optB88-vdW predicts that Al2SeS (R3m, #160) (remark: without LO-TO splitting) has a highest optical phonon frequency at Γ of 471 cm^-1.
PET-OMat-S (machine-learned potential) gives MgCdNF (P3m1, #156) (+3% biaxial strain in (0001), no Poisson relaxation) (remark: without LO-TO splitting) a highest optical phonon frequency at Γ of 530 cm^-1.
optB88-vdW gives YHg (Pm-3m, #221) (remark: without LO-TO splitting) a highest optical phonon frequency at Γ of 95 cm^-1.
PBE+D3(BJ) predicts that HfZrS4 (P-3m1) (on the lattice of HfTiS4) (remark: without LO-TO splitting) has a highest optical phonon frequency at Γ of 374 cm^-1.
GGA-PBEsol gives Mg2GeSiN4 (Pc, #7) (P = 2.5 GPa) (remark: without LO-TO splitting) a highest optical phonon frequency at Γ of 887 cm^-1.
GGA-PBEsol gives sodium iodide (NaI) (Fm-3m, #225) (ε = -4.5% along [111], all other strain components zero) (remark: doubtful; without LO-TO splitting) a highest optical phonon frequency at Γ of 144 cm^-1. Measurements on NaI (Fm-3m) find a highest zone-centre phonon of 115 cm⁻¹ (film, far-infrared transmission).
r²SCAN gives SnSiO4 (Cmmm) (on the lattice of SnGeO4) (remark: without LO-TO splitting) a highest optical phonon frequency at Γ of 762 cm^-1.
MACE-MPA-0 (machine-learned potential) gives P2O2Te (I4/mmm, #139) (remark: without LO-TO splitting) a highest optical phonon frequency at Γ of 380 cm^-1.
PET-OMat-S+D3(BJ) (machine-learned potential) predicts that antimony telluride (Sb2Te3) (R-3m, #166) (uniaxial strain ε = +3% along [11-20]) (remark: without LO-TO splitting) has a highest optical phonon frequency at Γ of 156 cm^-1. In the lab, unstrained Sb2Te3 (rhombohedral, R-3m) shows a highest zone-centre phonon of 165 cm⁻¹ (Raman spectroscopy).
optB88-vdW gives hexagonal graphite (carbon) (+1% biaxial strain in (0001), no Poisson relaxation) (remark: without LO-TO splitting) a highest optical phonon frequency at Γ of 1518 cm^-1. Experiment gives unstrained C (graphite, P63/mmc) a highest zone-centre phonon of 1588 cm⁻¹ (E2u intralayer mode, IR active, infrared reflectance).
r²SCAN gives MgHgZn2Te4 (P-4m2) (-2.25% uniaxial strain along [100], other dimensions held) (remark: without LO-TO splitting) a highest optical phonon frequency at Γ of 292 cm^-1.
GGA-PBE predicts that soda niter (sodium nitrate) (remark: without LO-TO splitting) has a highest optical phonon frequency at Γ of 1369 cm^-1. Experimentally, NaNO3 (R-3c) has a highest zone-centre phonon of 1384 cm⁻¹ (powder, film, micro-Raman).
MACE-MPA-0+D3(BJ) (machine-learned potential) predicts that HfZrO3S (Pmm2, #25) (remark: without LO-TO splitting) has a highest optical phonon frequency at Γ of 594 cm^-1.
rigid-ion Morse (force field) predicts that zirconium titanate (ZrTiO4) (Cmmm, #65) (uniaxial strain ε = +1.5% along [001]) (remark: without LO-TO splitting) has a highest optical phonon frequency at Γ of 906 cm^-1. In experiments on unstrained ZrTiO4 (zirconium titanate, Zr/Ti disordered, Pbcn), the highest zone-centre phonon is 790 cm⁻¹ (powder, Raman spectroscopy).
r2SCAN+D4 gives Bi2OSI2 (P-4m2, #115) (remark: without LO-TO splitting) a highest optical phonon frequency at Γ of 343 cm^-1.
GFN1-xTB (tight binding) gives Co2PtNiSi4 (Pm, #6) (remark: doubtful: it relaxed to a cell whose proportions differ from the given one's by over 8%; without LO-TO splitting) a highest optical phonon frequency at Γ of 405 cm^-1.
PBE+D3(BJ) predicts that 2H-tungsten diselenide (P63/mmc, #194) (uniaxial strain ε = +3% along [11-20]) (remark: without LO-TO splitting) has a highest optical phonon frequency at Γ of 302 cm^-1. In experiments on unstrained WSe2 (P63/mmc), the highest zone-centre phonon is 310 cm⁻¹ (resonant Raman scattering).
SevenNet-0 (machine-learned potential) gives GeSi5 (P2/m, #10) (remark: without LO-TO splitting) a highest optical phonon frequency at Γ of 404 cm^-1.
MACE-MPA-0 (machine-learned potential) predicts that Ba2LaAg5Te6 (C2/m, #12) (remark: without LO-TO splitting) has a highest optical phonon frequency at Γ of 188 cm^-1.
MACE-MPA-0 (machine-learned potential) predicts that KLi2PS4 (I-42m) (remark: without LO-TO splitting) has a highest optical phonon frequency at Γ of 499 cm^-1.
GGA-PBEsol predicts that GeSi3 (P3m1, #156) (+3% biaxial strain parallel to (0001)) (remark: without LO-TO splitting) has a highest optical phonon frequency at Γ of 465 cm^-1. Experiment gives Si0.75Ge0.25 (diamond-type random alloy, Fd-3m) a highest zone-centre phonon of 502 cm⁻¹ (film, 300 K, Raman scattering).
GGA-PBEsol gives Ir4SiGe3 (R3, #146) (remark: without LO-TO splitting) a highest optical phonon frequency at Γ of 300 cm^-1.
SevenNet-0+D3(BJ) (machine-learned potential) gives NaBiSn2O6 (P4/mmm, #123) (remark: without LO-TO splitting) a highest optical phonon frequency at Γ of 782 cm^-1.
DFT-LDA gives HgZnTe2 (R3m, #160) (remark: without LO-TO splitting) a highest optical phonon frequency at Γ of 180 cm^-1.
GGA-PBEsol predicts that a sheet of SnSe2 (-1.5% biaxial strain in its plane) (remark: without LO-TO splitting) has a highest optical phonon frequency at Γ of 267 cm^-1.
PET-MAD-S 1.6 (machine-learned potential) gives CdZn2Te3 (I-4m2, #119) (shear strain of +1.5% between the [001] and [110] directions) (remark: without LO-TO splitting) a highest optical phonon frequency at Γ of 184 cm^-1.
MACE-MPA-0 (machine-learned potential) gives Al4PAs3 (Amm2, #38) (shear strain of +1.8% between the [001] and [010] directions) (remark: without LO-TO splitting) a highest optical phonon frequency at Γ of 381 cm^-1.
r²SCAN predicts that 15R-silicon carbide (+1% biaxial strain parallel to (0001)) (remark: without LO-TO splitting) has a highest optical phonon frequency at Γ of 936 cm^-1. Experiment gives unstrained SiC (15R, R3m) a highest zone-centre phonon of 965 cm⁻¹ (Raman).
EAM (force field) predicts that Co3Cu (P4/mmm, #123) (remark: without LO-TO splitting) has a highest optical phonon frequency at Γ of 310 cm^-1.
PET-OMat-S (machine-learned potential) predicts that In4PAs3 (Pmm2) (+3.6% biaxial strain in the (001) plane) (remark: without LO-TO splitting) has a highest optical phonon frequency at Γ of 275 cm^-1.
r²SCAN gives ThCN (C2/m) (remark: without LO-TO splitting) a highest optical phonon frequency at Γ of 1898 cm^-1.
GGA-PBEsol predicts that PbMgSSe (P4/mmm, #123) (remark: without LO-TO splitting) has a highest optical phonon frequency at Γ of 192 cm^-1.